DFT results

Experiment gives ZrSiO4 (zircon, I41/amd) a shear modulus of 98.5 GPa (293 K, resonant ultrasound spectroscopy) and a Young's modulus of 206 GPa. When reidite (ZrSiO4) (I41/a) is calculated with r2SCAN meta-GGA, the shear modulus is 115 GPa and the Young's modulus is 298 GPa. When Ti₆Ga₂C (P3̄m1, trigonal) is calculated with r2SCAN meta-GGA, the shear modulus is 74 GPa and the Young's modulus is 187 GPa. We ran r2SCAN meta-GGA on Zr₅C₃As₂ (R3̄m, rhombohedral) and found that its shear modulus is 116 GPa and its Young's modulus is 286 GPa. We ran r²SCAN+rVV10 on CuGeAsSe (R3m, rhombohedral) and found that its shear modulus is 31 GPa and its Young's modulus is 82 GPa. When ZrFeIr (Imma, orthorhombic) is calculated with r2SCAN meta-GGA, the shear modulus is 91 GPa and the Young's modulus is 236 GPa. We ran r2SCAN meta-GGA on Ce₂NiN₃ (Immm, orthorhombic) and found that its shear modulus is 97 GPa and its Young's modulus is 249 GPa. When Sc₄GeTe₄ (R3̄m, rhombohedral) is calculated with r2SCAN meta-GGA, the shear modulus is 12 GPa and the Young's modulus is 31 GPa. When PbS (Fm-3m) is measured, the shear modulus is 34.3 GPa (isotropic-solid value) and the Young's modulus is 84 GPa (cubic, polycrystal, 293 K). When galena (PbS) (Fm-3m) is calculated with r²SCAN+rVV10, the shear modulus is 33 GPa and the Young's modulus is 84 GPa. When TiNi₃Al₂ (P3̄m1, trigonal) is calculated with r2SCAN meta-GGA, the shear modulus is 78 GPa and the Young's modulus is 205 GPa. We ran r²SCAN+rVV10 on Ni₇Si₃ (C2/m, monoclinic) and found that its shear modulus is 80 GPa and its Young's modulus is 213 GPa. We ran r²SCAN+rVV10 on HfTi₅N₆ (C2/m, monoclinic) and found that its shear modulus is 191 GPa and its Young's modulus is 471 GPa. We ran r²SCAN+rVV10 on LaGe₃ (R3̄m, rhombohedral) and found that its shear modulus is 36 GPa and its Young's modulus is 93 GPa. When MnGaAl (P4/nmm) is calculated with r2SCAN meta-GGA, the shear modulus is 53 GPa and the Young's modulus is 137 GPa. When NaCaPt₂Ge (Cc, monoclinic) is calculated with r2SCAN meta-GGA, the shear modulus is 37 GPa and the Young's modulus is 96 GPa. We ran r2SCAN meta-GGA on ScZr₂NbC₄ (Cmmm, orthorhombic) and found that its shear modulus is 173 GPa and its Young's modulus is 416 GPa. When Na3AlAs2 (Ibam) is calculated with r²SCAN+rVV10, the shear modulus is 15 GPa and the Young's modulus is 38 GPa. We ran r2SCAN meta-GGA on AuSi (Cmcm, orthorhombic) and found that its shear modulus is 29 GPa and its Young's modulus is 77 GPa. When Al₇Ti₈SbN₁₆ (P1̄, triclinic) is calculated with r2SCAN meta-GGA, the shear modulus is 195 GPa and the Young's modulus is 469 GPa. We ran r2SCAN meta-GGA on Eu₂CuH₆ (Fm3̄m, cubic) and found that its shear modulus is 41 GPa and its Young's modulus is 100 GPa. When YZnGe (P63/mmc) is calculated with r2SCAN meta-GGA, the shear modulus is 62 GPa and the Young's modulus is 150 GPa. We ran r2SCAN meta-GGA on NaTa3O8 (Ibam) and found that its shear modulus is 88 GPa and its Young's modulus is 232 GPa. When SrNi4Sn2 (I4/mcm) is calculated with r2SCAN meta-GGA, the shear modulus is 39 GPa and the Young's modulus is 105 GPa. When Hf₅ZrN₄ (C2/m, monoclinic) is calculated with r²SCAN+rVV10, the shear modulus is 112 GPa and the Young's modulus is 286 GPa. When brannerite-type zinc metavanadate is calculated with r²SCAN+rVV10, the shear modulus is 51 GPa and the Young's modulus is 131 GPa. When Nb3Ga2 (P4/mbm) is calculated with r2SCAN meta-GGA, the shear modulus is 107 GPa and the Young's modulus is 267 GPa. When Ti₃ON (C2/m, monoclinic) is calculated with r2SCAN meta-GGA, the shear modulus is 81 GPa and the Young's modulus is 215 GPa. We ran r²SCAN+rVV10 on GeSi₃ (P4̄m2, tetragonal) and found that its shear modulus is 66 GPa and its Young's modulus is 160 GPa. We ran r²SCAN+rVV10 on Ru₆Al₅Ge (Cmmm, orthorhombic) and found that its shear modulus is 123 GPa and its Young's modulus is 313 GPa. We ran r²SCAN+rVV10 on monoclinic GeAs (C2/m) and found that its shear modulus is 25 GPa and its Young's modulus is 60 GPa. We ran r²SCAN+U on Sr₁₆V₇SiO₃₂ (P1̄, triclinic) and found that its shear modulus is 78 GPa and its Young's modulus is 197 GPa. When pyrochlore Bi2Sn2O7 (Fd-3m) is calculated with r2SCAN meta-GGA, the shear modulus is 80 GPa and the Young's modulus is 208 GPa. When Sb₄SiTe₇ (P3̄m1, trigonal) is calculated with r²SCAN+D4, the shear modulus is 22 GPa and the Young's modulus is 52 GPa.